Calculated properties

Q: What does MS2 give for Mn₂Sb₂O₅ [P3̄m1]?
A: The largest on-site spin moment is 4.488 Bohr magnetons.

Q: What does RPBE give for wurtzite GaAs?
A: The atomic volume is 24.7 Å³ per atom.
Experiment gives GaAs (F-43m) a volume of 22.59 Å³/atom (diffraction).

Q: What does r2SCAN give for Cs₂SnBrClI₄ [I4mm]?
A: The lattice parameter a is 8.227 Å, the unit-cell parameter c is 11.36 Å, the calculated density is 4.352 g/cm3 and the average nearest-neighbour interatomic distance is 3.024 Å.

Task: estimate the PBE result for ZrTiN₂O [Cc] (under biaxial strain of -2% in the (001) plane).
Answer: atomic volume 11.6 Å³ per atom

Task: estimate the PBEsol result for LiZnC₁₂ [P6/mmm].
Answer: density of states within about 0.4 eV of the Fermi energy 0.134 states/eV per atom

Q: What does LAK give for WMoN₂ [P3̄m1]?
A: The density of states within about 0.2 eV of the Fermi energy is 0.413 states/eV per atom and the average electron speed at the Fermi level is 7.714 10⁵ m/s.

Task: estimate the HSE06 result for Cs₂Sn₂Cl₃Br₃ [Cm].
Answer: calculated band-gap energy 0.38 eV
Experimentally, CsSnCl1.5Br1.5 (alloy, Pm-3m) has a band gap of 2.26 eV (diffuse reflectance).

Task: estimate the LDA result for Cd₅HgSe₃Te₃ [Cm] (uniaxial ε_[100] = +1%, ε_⊥ = 0).
Answer: E_strained − E_unstrained 0.661 meV per atom and σ (uniaxial, tension positive) 0.707 GPa

Q: What does PET-OMAD-S (machine-learned potential) give for Cs₂TlScBr₆ [Fm3̄m]?
A: The atomic volume is 37.6 Å³ per atom.

Q: What does EAM (force field) give for Co2Ag3Cu [P2/m] (+2.25% shear strain between [100] and [010])?
A: The E_strained − E_unstrained is 1.255 meV per atom and the shear component of the stress tensor is 1.225 GPa.

Q: What does non-SCC DFTB (tight binding) give for wurtzite BN (under biaxial strain of +1.5% in the (0001) plane)?
A: The hole effective mass (harmonic mean over directions) is 0.804 m₀, the E_strained − E_unstrained is 6.306 meV per atom and the average in-plane stress (tensile positive) is 10.15 GPa.

Task: estimate the PBE result for LiAu₂Sb₂ [I4/mmm] (at 0.5 GPa).
Answer: lattice parameter a 4.594 Å, calculated density 8.416 g/cm3, average nearest-neighbour interatomic distance 2.944 Å, minimum first-shell distance around Au 2.794 Å, maximum first-shell Au–neighbour separation r_max 2.794 Å and volume strain ε_V -1.178 %